First-principles data

MACE-MPA-0 (machine-learned potential) run on MgZn2HgSe4 (space group Pmm2), -0.5% biaxial strain in the (001) plane (remark: without LO-TO splitting) finished: highest zone-center phonon = 281 cm-1
MACE-MPA-0 (machine-learned potential) run on rhombohedral magnesium cadmium tin oxide MgCdSn2O6 (space group #146) finished: bulk modulus = 134 GPa
PET-OMat-S+D3(BJ) (machine-learned potential) run on trigonal Ca2NH (calcium nitride hydride) (space group #164), under uniaxial strain of -2% in the [0001] direction finished: volume = 15.4 Å³/atom [experimental value: unstrained Ca2NH (Fd-3m): volume = 16.28 Å³/atom (293 K, diffraction)]
PBE run on monoclinic ZnAl2P2I2 (space group #5), -2% isotropic strain within the (001) plane finished: volume = 27.8 Å³/atom
WC run on tetragonal ZrTaCN (space group #123), under uniaxial strain of +0.8% in the [001] direction finished: density of states within about 0.2 eV of the Fermi level = 0.337 states/eV per atom, mean Fermi velocity = 8.540 10⁵ m/s
LDA run on Ni6GaSn (space group P-6m2), +1.2% biaxial strain in the (0001) plane finished: energy relative to the unstrained cell = 3.365 meV/atom, mean in-plane stress, positive in tension = 4.120 GPa
RPBE run on vacancy-ordered double perovskite Rb2TiCl6 (space group Fm-3m) finished: volume = 34.1 Å³/atom [experimental value: volume = 27.13 Å³/atom (diffraction)]
PBEsol run on Pd3Au3Sn2 (space group Pmm2) finished: volume = 17.0 Å³/atom